Computed values

Crystal & Space group & System & Theory & Remark & Result & experiment \\
\hline
α-GeSe & Pnma & -1% biaxial strain in the (100) plane & LDA & - & calculated minimum direct band gap 0.697 eV & unstrained GeSe (Pnma): smallest direct gap 1.15 eV (single crystal, room-temperature absorption) \\
AuAlSn2 & P-3m1 & - & WC & without LO-TO splitting & highest Γ-point phonon frequency 310 1/cm & - \\
ordered AlP0.5As0.5 & P3m1 & +0.75% biaxial strain in the (0001) plane & PBEsol & - & static εr 11 & - \\
ZrSe2 & - & atomically thin sheet, +2.4% uniaxial strain along a shortest lattice vector & PBE & - & IP 5.6 eV & - \\
cotunnite-type CaH2 & Pnma & +6.75% shear strain between [001] and [100] & PET-OMAD-S (machine-learned potential) & - & E(ε) − E(0) 5.720 meV per atom; shear stress component 2.402 GPa & - \\
Li4I3Cl & Pm-3m & - & PET-MAD-S 1.6+D3(BJ) (machine-learned potential) & - & formation energy -1.7 eV/atom & - \\
NbW3Se8 & Pmm2 & - & PBE+D3(BJ) & - & volume 20 Å^3/atom & - \\
ordered In0.5Al0.5Sb & P3m1 & -1.2% biaxial strain in the (0001) plane & PBE & - & min. optical phonon freq. at Γ (imag. as negative) 37.71 1/cm & - \\